Computed values

O8W2Zr (P2_13) was studied in r2SCANh, where its theoretical E_g equals 5.05 eV. Experiment gives it an optical gap of 4.0 eV (at an unstated temperature).

YVO2(SeO3)2 (Aem2) was studied in HSE06+D3, where its theoretical E_g equals 2.71 eV. Experimentally, it has a band gap of 2.7 eV (powder, UV-vis diffuse reflectance).